tetragonal Ag2LaSi2 (P4/mmm, #123); r2SCAN meta-GGA; V/N 20 Å^3/atom [measured: Ag2LaSi2 (I4/mmm): volume 19.63 Å³/atom (diffraction)]
orthorhombic SrCd2O3 (Immm, #71), lattice parameters set to SrZn2O3 values; DFT (PBEsol) (remark: doubtful: the gap is so narrow that the bands may be crossed or inverted); calculated E_g 0.0 eV
orthorhombic W3TaRh2 (Fmm2, #42); PET-MAD-S 1.6 (machine-learned potential); bulk elastic modulus 261 GPa
monoclinic titanium diselenide (P21/c, #14); GAM; V/N 23 Å^3/atom [measured: TiSe2 (P-3m1): volume 21.80 Å³/atom (diffraction)]
monoclinic Ba3SrAg4Se6 (Cm, #8), -0.5% biaxial strain parallel to (100); r2SCAN meta-GGA; E_strained − E_unstrained 0.361 meV atom⁻¹; mean in-plane stress (negative in compression) -0.419 GPa
K2H2Se (C2/c), on the lattice of K2H2Te; HSE06 hybrid DFT (remark: without LO-TO splitting); ω_max(Γ) 4299 1/cm
monoclinic K2ThPbSeS3 (Pm, #6); DFT (PBEsol) (remark: without LO-TO splitting); ω_max(Γ) 272 1/cm
tetragonal Zr8Co2NiPt (P422, #89); PET-OMat-S (machine-learned potential); G_VRH 21.53 GPa; Hill-averaged Young's modulus 60.83 GPa; C11 152.4 GPa; C12 130.0 GPa; C13 89.21 GPa; C33 138.6 GPa
Cs3SbTe3 (R3m); DFT (PBEsol); bulk elastic modulus 11 GPa
rhombohedral potassium hexafluoroarsenate (R-3, #148), ε_[0001] = +1.5%, uniaxial; HSE06 hybrid DFT; calculated minimum vertical band gap 8.142 eV
La3SnP4 (Pm-3m); r2SCAN meta-GGA (remark: doubtful); density of electronic states g(E) within roughly 0.4 eV on either side of the Fermi level 0.260 states/eV per atom
tetragonal HfAu2Mg (P4/mmm, #123); r2SCAN+SOC; V/N 18 Å^3/atom
Ti3Rh (Pm-3n), on the lattice of Ti3Au; MS-PBEl; calculated E_g 0.0 eV
cubic ordered Ta0.5Nb0.5 (Fd-3m, #227); PET-OMAD-S (machine-learned potential); longitudinal wave velocity of the polycrystalline aggregate 3.836 km s⁻¹; transverse wave speed c_T in a polycrystalline solid 1.298 km s⁻¹; Debye temperature (elastic) 168.9 K [measured: Ta0.5Nb0.5 (alloy, Im-3m): Debye temperature 260 K (calorimetric, low-temperature specific heat)]
monoclinic YAlTe3 (P21/m, #11); HSE06 hybrid DFT; calculated minimum vertical band gap 1.739 eV
tetragonal Ir5Al4Ge (P4/mmm, #123), ε_[110] = -1%, uniaxial; DFT (PBEsol); V/N 14 Å^3/atom